First-principles data

magnesium cadmium selenide (MgCdSe2) (space group R3m) by LDA → volume 27 Å^3/atom
Ga5AlN5P (space group P3m1) by LDA → volume 12 Å^3/atom
cubic perovskite BTO, P = 4 GPa by PBE → volume 13 Å^3/atom; vs lab value: BaTiO3 (Pm-3m) at ambient pressure: volume 13.61 Å³/atom (diffraction)
cesium gold oxide (CsAuO2) (space group Cmcm) by PET-OMat-S (machine-learned potential) → volume 26 Å^3/atom